{"compound": "Cd4Zn2S3Te3", "space_group": "Cm", "system": "-1% biaxial strain in the (001) plane", "method": "HSE", "cell volume per atom [Å^3/atom]": 27.6}
{"compound": "NbCrPt14", "space_group": "P-1", "method": "HSE", "cell volume per atom [Å^3/atom]": 15.2}
{"compound": "orthorhombic ordered Hf0.25Zr0.75TiGe", "space_group": "Amm2", "method": "PET-OMat-S (machine-learned potential)", "cell volume per atom [Å^3/atom]": 18.0}
{"compound": "orthorhombic Y-Ag-In compound Y6AgIn5", "space_group": "Cmmm", "system": "+1.6% strain applied along the [001] axis", "method": "PET-MAD-S 1.6 (machine-learned potential)", "cell volume per atom [Å^3/atom]": 26.2}
{"compound": "tetragonal CaZnBiSb (calcium zinc bismuth antimonide)", "space_group": "I4/mmm", "system": "ε_biax = +0.5% in the (100) plane", "method": "PET-MAD-S 1.6 (machine-learned potential)", "cell volume per atom [Å^3/atom]": 27.2}
{"compound": "monoclinic NbWGe2Si2", "space_group": "C2/m", "method": "PET-OMAD-S (machine-learned potential)", "cell volume per atom [Å^3/atom]": 14.6}
{"compound": "InSbF6", "space_group": "C2/m", "system": "-1.5% uniaxial strain along [100]", "method": "PET-MAD-S 1.6 (machine-learned potential)", "cell volume per atom [Å^3/atom]": 17.3}
{"compound": "monoclinic KAuCdTe2 (potassium gold cadmium telluride)", "space_group": "P2/c", "method": "GGA-PBEsol", "cell volume per atom [Å^3/atom]": 33.4}
{"compound": "SrZrN2", "space_group": "I-42d", "system": "at 3 GPa", "method": "r2SCAN-L", "cell volume per atom [Å^3/atom]": 17.1}
{"compound": "TaVS5", "space_group": "P-1", "method": "GGA-PBEsol", "cell volume per atom [Å^3/atom]": 18.3}
{"compound": "scheelite-type lutetium orthovanadate", "space_group": "I4_1/a", "system": "+1.6% strain applied along the [100] axis", "method": "PET-OMat-S (machine-learned potential)", "cell volume per atom [Å^3/atom]": 11.6, "measured": "unstrained LuVO4 (I41/amd): volume 12.80 Å³/atom (298 K, diffraction)"}
{"compound": "monoclinic LiCuGa2Se2S2", "space_group": "C2", "method": "HSE", "remark": "doubtful: two programs disagree under PBEsol", "cell volume per atom [Å^3/atom]": 20.9}
{"compound": "Ag2MgSnS4", "space_group": "I-42m", "method": "r²SCAN", "cell volume per atom [Å^3/atom]": 23.8}
{"compound": "orthorhombic TiMoNiSi3 (titanium molybdenum nickel silicide)", "space_group": "Amm2", "method": "MACE-MPA-0 (machine-learned potential)", "cell volume per atom [Å^3/atom]": 13.5}
{"compound": "tetragonal Ba2Pt2Pd2Sb3 (barium platinum palladium antimonide)", "space_group": "I-4m2", "method": "PET-OMat-S (machine-learned potential)", "cell volume per atom [Å^3/atom]": 26.2}
{"compound": "rhombohedral ordered Mg0.25Cd0.75S0.5Se0.5", "space_group": "R3m", "method": "SCAN+rVV10", "cell volume per atom [Å^3/atom]": 26.0}
{"compound": "monoclinic ordered ScAl0.5In0.5S3", "space_group": "Cm", "method": "rev-vdW-DF2", "cell volume per atom [Å^3/atom]": 21.1}
{"compound": "tetragonal Sn3SeTe2", "space_group": "I4/mmm", "method": "WC", "cell volume per atom [Å^3/atom]": 30.3}
{"compound": "monoclinic W-Ru-Al compound WRu2Al8", "space_group": "C2/m", "method": "r²SCAN", "cell volume per atom [Å^3/atom]": 14.4}
{"compound": "NiGeO3", "space_group": "R32", "system": "R32 order with 88% unlike pairs", "method": "GGA-PBEsol", "remark": "not the ground state", "cell volume per atom [Å^3/atom]": 9.4}
{"compound": "tetragonal AgHg2GaTe4 (silver mercury gallium telluride)", "space_group": "I-42m", "system": "ε_biax = -1.5% in the (001) plane", "method": "GGA-PBEsol", "cell volume per atom [Å^3/atom]": 31.8}
{"compound": "orthorhombic Hf2TiVO8 (hafnium titanium vanadium oxide)", "space_group": "Pmm2", "system": "at 4.5 gigapascals", "method": "r²SCAN", "cell volume per atom [Å^3/atom]": 12.2}
{"compound": "trigonal ordered Hf0.5Ti1.5Ge", "space_group": "P-3m1", "method": "r²SCAN", "cell volume per atom [Å^3/atom]": 16.5}
{"compound": "L12 TiPt3", "space_group": "Pm-3m", "system": "-2% strain applied along the [110] axis", "method": "PET-OMAD-S (machine-learned potential)", "cell volume per atom [Å^3/atom]": 14.7, "measured": "unstrained TiPt3 (Pm-3m): volume 14.80 Å³/atom (diffraction)"}
{"compound": "Cd2Zn3S2Te3", "space_group": "R3m", "system": "+1% biaxial strain in the (0001) plane", "method": "PET-OMat-S+D3(BJ) (machine-learned potential)", "cell volume per atom [Å^3/atom]": 27.3}
{"compound": "trigonal La-Ti-Nb-Bi compound La6TiNbBi10", "space_group": "P-31m", "system": "ε_biax = -0.5% in the (0001) plane", "method": "PET-OMAD-S (machine-learned potential)", "cell volume per atom [Å^3/atom]": 28.6}
{"compound": "Pt7Ge", "space_group": "Fm-3m", "system": "+1% uniaxial strain along [110]", "method": "GFN1-xTB (tight binding)", "cell volume per atom [Å^3/atom]": 16.4}
{"compound": "tetragonal Ti-Nb-Al compound Ti2NbAl5", "space_group": "I4/mmm", "method": "optB88-vdW", "cell volume per atom [Å^3/atom]": 16.3}
{"compound": "orthorhombic W-Ir-Pt compound W4IrPt3", "space_group": "Fmm2", "system": "-1.6% strain applied along the [010] axis", "method": "GGA-PBEsol", "cell volume per atom [Å^3/atom]": 14.8}
{"compound": "tetragonal Sr5Bi2OTe", "space_group": "P4/mmm", "system": "at 4.5 gigapascals", "method": "GGA-PBEsol", "cell volume per atom [Å^3/atom]": 29.5}
{"compound": "In4BiS3", "space_group": "I4/mmm", "method": "r²SCAN", "cell volume per atom [Å^3/atom]": 24.6}
{"compound": "rhombohedral Pd-Ni-Sn compound Pd2NiSn4", "space_group": "R-3m", "system": "+3% strain applied along the [1-100] axis", "method": "PET-OMat-S (machine-learned potential)", "cell volume per atom [Å^3/atom]": 21.0}